| Formula | Space group | System | Functional | Remark | Result | experiment |
|---|---|---|---|---|---|---|
| LaSbTe | P4/nmm | -1.6% biaxial strain in the (110) plane | DFT-PBE | - | cell parameter a 4.402 Å; lattice parameter c 9.488 Å; ρ_calc 7.016 g/cm³; average nearest-neighbor distance 3.161 Å; minimum first-shell distance around Te 3.203 Å; largest Te–ligand distance in the first coordination shell 3.339 Å | unstrained LaSbTe (P4/nmm): a = 4.44 Å |
| alpha-cristobalite SiO2 | - | +3.6% biaxial strain in the (001) plane | revPBE+D3(BJ) | - | calculated lowest direct band-gap energy E_dir 5.738 eV | unstrained SiO2 (P42/mnm): optical gap = 8.75 eV (single crystal, 290 K, optical absorption threshold) |
| CdO | Fm-3m | - | PBE+U | - | VRH shear modulus G 52.98 GPa; modulus of elasticity (Hill average) 141.5 GPa; νH 0.335; longitudinal sound velocity vl (polycrystalline) 5.183 km/s; shear sound speed (polycrystalline) 2.582 km/s; θD from the mean sound velocity 363.0 K | Debye temperature = 255 K (NaCl structure, diffraction, neutral-atom scattering factors, X-ray Debye-Waller factors) |
| MgZn3O4 | P3m1 | -0.8% uniaxial strain along [1-100] | DFT (LDA) | - | cell parameter a 3.197 Å; lattice parameter c 10.27 Å; ρ_calc 5.166 g/cm³; average nearest-neighbor distance 1.949 Å; minimum first-shell distance around O 1.938 Å; largest O–ligand distance in the first coordination shell 1.962 Å | - |
| Ta3NbO10 | Cm | +1.5% biaxial strain in the (100) plane, other dimensions held | DFT-PBEsol | - | calculated energy gap 1.83 eV | - |
| MnB2ZrO6 | R-3 | - | MACE-MPA-0 (machine-learned potential) | - | elastic constant C44 59.10 GPa | - |
| BaAlSiH | P3m1 | - | PET-MAD-S 1.6 (machine-learned potential) | without LO-TO splitting | highest phonon wavenumber at q = 0 (without LO–TO splitting) 1294 cm-1 | - |
| α-PbO | P4/nmm | - | DFT (LDA) | - | calculated lowest direct band-gap energy E_dir 2.127 eV | smallest direct gap = 2.84 eV (300 K, optical absorption) |